Calculated properties

[PBEsol] tetragonal BaTiO3: a-axis length = 3.959 angstrom, c = 4.037 angstrom, volumetric mass density = 6.119 g/cc, mean nearest-neighbour distance = 2.089 angstrom, average bond length from Ti to its 6 closest atoms = 1.995 angstrom [experiment: a = 3.994, c = 4.033 Å (tetragonal perovskite, XRD), density = 5800 kg/m³ (literature input to plate model)]
[HSE06] delafossite AgAlO2 (R-3m): a-axis length = 2.888 angstrom, c = 18.33 angstrom, volumetric mass density = 6.279 g/cc, mean nearest-neighbour distance = 1.966 angstrom, average bond length from Al to its 6 closest atoms = 1.920 angstrom [experiment: a = 2.887, c = 18.316 Å (3-layer polytype, powder XRD)]
[HSE06] orthorhombic CsAuHgTeSe (Aem2), SL with (m, n) = (1, 1) (remark: doubtful: two programs disagree under PBEsol): a-axis length = 6.958 angstrom
[r2SCAN] rhombohedral Cd2Ga2O5 (R3m): a-axis length = 3.287 angstrom, c = 36.52 angstrom, volumetric mass density = 6.479 g/cc, mean nearest-neighbour distance = 2.038 angstrom, average bond length from Cd to its 4 closest atoms = 2.156 angstrom
[PBEsol] tetragonal Sc3TiNi2 (P4/mmm): a-axis length = 3.137 angstrom, c = 10.19 angstrom, volumetric mass density = 4.969 g/cc, mean nearest-neighbour distance = 2.746 angstrom, average bond length from Ni to its 13 closest atoms = 2.857 angstrom
[HSE06+D3] VSe2H, free-standing 2D crystal, 180°-twisted bilayer, Se-on-Se stacking: a-axis length = 3.206 angstrom, height difference Δz between the highest and lowest atoms = 10.46 angstrom, distance between the centres of the two layers = 7.129 angstrom
[r2SCAN] trigonal FrKAg2Te2 (P-3m1): a-axis length = 4.821 angstrom, c = 10.54 angstrom, volumetric mass density = 5.740 g/cc, mean nearest-neighbour distance = 3.132 angstrom, average bond length from Ag to its 3 closest atoms = 2.784 angstrom
[r2SCAN] CrB-type YSi (Cmcm): a-axis length = 4.284 angstrom, lattice parameter b = 10.57 angstrom, c = 3.835 angstrom, volumetric mass density = 4.475 g/cc, mean nearest-neighbour distance = 2.725 angstrom, average bond length from Si to its 2 closest atoms = 2.493 angstrom [experiment: a = 4.26, b = 10.53, c = 3.83 Å (orthorhombic Cmcm, 300 K, powder XRD, on the paper's own axes), density = 4.53 g/cm³ (X-ray)]
[r2SCAN] CuGeAsS (R3m): a-axis length = 3.843 angstrom, c = 18.81 angstrom, volumetric mass density = 5.035 g/cc, mean nearest-neighbour distance = 2.282 angstrom, average bond length from Ge to its 4 closest atoms = 2.405 angstrom
[r2SCAN] orthorhombic Sc3GeS2 (Immm): a-axis length = 3.758 angstrom, lattice parameter b = 5.318 angstrom, c = 11.32 angstrom, volumetric mass density = 3.988 g/cc, mean nearest-neighbour distance = 2.659 angstrom, average bond length from Ge to its 6 closest atoms = 2.659 angstrom
[r2SCAN] orthorhombic Sr2InSi (Amm2): a-axis length = 4.432 angstrom, lattice parameter b = 4.816 angstrom, c = 12.03 angstrom, volumetric mass density = 4.116 g/cc, mean nearest-neighbour distance = 3.071 angstrom, average bond length from In to its 2 closest atoms = 2.754 angstrom
[r2SCAN] Ba2PtCuSb2 (P-6m2): a-axis length = 4.570 angstrom, c = 9.836 angstrom, volumetric mass density = 7.252 g/cc, mean nearest-neighbour distance = 2.954 angstrom, average bond length from Sb to its 3 closest atoms = 2.638 angstrom
[r2SCAN] ZrIr2Cu (P4/mmm): a-axis length = 3.998 angstrom, c = 3.774 angstrom, volumetric mass density = 14.84 g/cc, mean nearest-neighbour distance = 2.749 angstrom, average bond length from Zr to its 12 closest atoms = 2.775 angstrom
[HSE06] Li2SiTe3 (Imm2): a-axis length = 4.177 angstrom, lattice parameter b = 13.04 angstrom, c = 6.455 angstrom, volumetric mass density = 4.013 g/cc, mean nearest-neighbour distance = 2.566 angstrom, average bond length from Si to its 4 closest atoms = 2.547 angstrom
[PBEsol] Sc3Ru2Co (P4/mmm): a-axis length = 3.142 angstrom, c = 9.386 angstrom, volumetric mass density = 7.098 g/cc, mean nearest-neighbour distance = 2.710 angstrom, average bond length from Co to its 8 closest atoms = 2.698 angstrom
[HSE06+D3] SrH2S2, free-standing 2D crystal, bilayer, 0° twist, H atop Sr: a-axis length = 4.640 angstrom, height difference Δz between the highest and lowest atoms = 11.80 angstrom, distance between the centres of the two layers = 6.388 angstrom